Simulation summary

compound	space group	experiment	functional	result
cubic YPt$_3$H	Pm$\bar{3}$m, #221	-	r2SCAN meta-GGA	ΔH$_f$ -0.77 eV per atom
rhombohedral Y$_2$Zn$_{17}$	R$\bar{3}$m, #166	-	r2SCAN meta-GGA	maximum zone-center phonon frequency without the nonanalytic correction 259 cm-1; min. optical phonon freq. 68 cm-1; frequency of Y vibrating in phase with its periodic images 139 cm-1
orthorhombic Ta$_4$O$_5$	Cmmm, #65	-	r²SCAN+rVV10, for the best-conducting or the mean polarisation	lowest plasmon energy ħω_p (highest-conductivity or averaged polarization) 7.79 eV
δ-TaN	Fm-3m	TaN (P6/mmm): volume = 11.31 Å³/atom (diffraction)	r²SCAN+rVV10	volume per atom 10.6 A^3/atom
NaSn	P4/mmm	-	isotropic Eliashberg theory in PBEsol	superconducting critical temperature T$_c$ from the isotropic Eliashberg equations 2.1 K
Hf3BN	R-3m	-	GGA-PBEsol	isochoric thermal pressure coefficient γ$_V$ at room temperature calculated with PBEsol 3.25 MPa/K; abs(mean α$_L$) (PBEsol, 300 K) 6.1 ppm/°C
cubic Li$_2$PtIn	F$\bar{4}$3m, #216	-	r2SCAN meta-GGA	intraband plasma energy at the r2SCAN level 7.21 eV; r2SCAN resistivity of a square wire of width 8 nm at room temperature 22.3 micro-ohm cm; electrical resistivity due to phonon scattering at 77 K, calculated with Ziman's formula and the r2SCAN functional 1.66 micro-ohm cm; phonon-limited temperature coefficient of resistivity α (r2SCAN, 300 K) 0.36 % per K; r2SCAN Drude scattering time τ at room temperature 10.5 fs; resistivity anisotropy ρ$_{max}$/ρ$_{min}$ (r2SCAN) 1
NaMoO3F	C2/m	-	HSE06, of the electrons alone, at long wavelengths	birefringence Δn 0.278; RI 1.658
CsCuO	Pnma	-	the Bethe-Salpeter equation (on r²SCAN's bands)	E$_b$^BSE (lowest singlet exciton) 0.499 eV; splitting between the lowest singlet and the lowest bright exciton 0.000 meV; total oscillator strength of the lowest bright exciton 1.15 per nm³; f$_{osc}$ (first bright exciton, optimal polarization) 3.4 per nm³; singlet–triplet exchange splitting of the lowest exciton 60.5 meV
tetragonal LiCoGe	P4/nmm, #129	-	r2SCAN meta-GGA	ρ$_{calc}$ 5.25 g/cc; energy above the lowest-energy combination of other phases -2 meV atom⁻¹; cohesive energy (E$_{coh}$) 3.62 eV per atom; electronic DOS g(E$_F$) 0.28 per eV per atom
cubic zirconium monoarsenide (ZrAs)	Fm$\bar{3}$m, #225	-	r2SCAN meta-GGA	net magnetization 0.00 μ_B/atom
BaTiO3	Cmc21	BaTiO3 (tetragonal, P4mm): smallest direct gap = 3.05 eV (single crystal, 298 K, from k^2 extrapolation, optical absorption edge)	HSE06 hybrid DFT	calculated smallest direct gap 4.15 eV